Simulation summary

We ran r2SCAN linear response, Monte Carlo on PbBiCu4FeS6 (Pmc21) and found that its T_N (linear response) is 208 K. As measured, NaOsO3 (Pnma) has a Néel temperature of 410 K (orthorhombic perovskite). When NaOsO3 (Pnma) is calculated with r2SCAN linear response, Monte Carlo, the T_N (linear response) is 684 K. When GaPdLiF6 (#163) (transition: Néel) is calculated with r2SCAN linear response, Monte Carlo, the T_N (linear response) is 24 K. When NiAg2Ba2O2Se2 (#139) is calculated with r2SCAN linear response, Monte Carlo, the T_N (linear response) is 125 K. When MnNbAsO2 (Ama2) (transition: Néel) is calculated with PBE+U linear response, Monte Carlo, the T_N (linear response) is 277 K. When FeCsO2 (#122) is calculated with r2SCAN linear response, Monte Carlo, the T_N (linear response) is 1052 K. When TlCoBr3 (R-3c) (transition: Néel) is calculated with PBE+U linear response, Monte Carlo, the T_N (linear response) is 177 K. In experiments on Sr3Fe2O4Cl2 (I4/mmm), the Néel temperature is 378 K. We ran r2SCAN linear response, Monte Carlo on Sr3Fe2O4Cl2 (I4/mmm) and found that its T_N (linear response) is 376 K.